DFT results

We ran AM05 on InGaP2 [P3m1] and found that its average volume per atom is 22.8 A^3/atom.
We ran LDA on CsBe4P3 [P4/mmm, tetragonal] and found that its average volume per atom is 16.1 A^3/atom.
When LiSe2 [P21/c] is calculated with HSE06, the average volume per atom is 24.4 A^3/atom.
We ran LAK on BaCd2 [Fd-3m, cubic] and found that its average volume per atom is 33.8 A^3/atom.
When Li2SnBr6 [R-3, rhombohedral] (under 4 GPa) is calculated with rVV10, the average volume per atom is 23.4 A^3/atom.
When ordered GaSe0.5S0.5 [P2/m, monoclinic] is calculated with PBEsol (remark: doubtful: it relaxed to a cell whose proportions differ from the given one's by over 8%), the average volume per atom is 23.8 A^3/atom.
We ran r²SCAN on ordered CdS0.75Te0.25 [Cmmm, orthorhombic] and found that its average volume per atom is 22.2 A^3/atom.
We ran rVV10 on HfSn2S4Se2 [Cm] (-1.2% biaxial strain in the (001) plane) and found that its average volume per atom is 24.4 A^3/atom.
We ran r²SCAN+D3(BJ)-ATM on Lu3BiO3 [C2/m, monoclinic] and found that its average volume per atom is 17.5 A^3/atom.
We ran HISS on Y3SeS2 [P-3m1] and found that its average volume per atom is 21.7 A^3/atom.
When face-centered cubic Rh is calculated with MEAM (force field), the average volume per atom is 13.7 A^3/atom. Measurements on it find a volume of 13.75 Å³/atom (diffraction).
When KBaSb [F-43m, cubic] is calculated with r²SCAN, the average volume per atom is 46.8 A^3/atom.
When ordered Sn0.25Si0.75 [Pmmn, orthorhombic] (uniaxially strained by -1.5% along [010]) is calculated with PET-OMat-S (machine-learned potential), the average volume per atom is 23.6 A^3/atom.
We ran BEEF-vdW on HgPbSn2Te4 [P2/m, monoclinic] and found that its average volume per atom is 33.8 A^3/atom.
When Hg3ZnS3Te [R3m] is calculated with r²SCAN+rVV10, the average volume per atom is 26.0 A^3/atom.
When Ba3Ti2O7 [Fmm2, orthorhombic] is calculated with rev-vdW-DF2, the average volume per atom is 14.7 A^3/atom.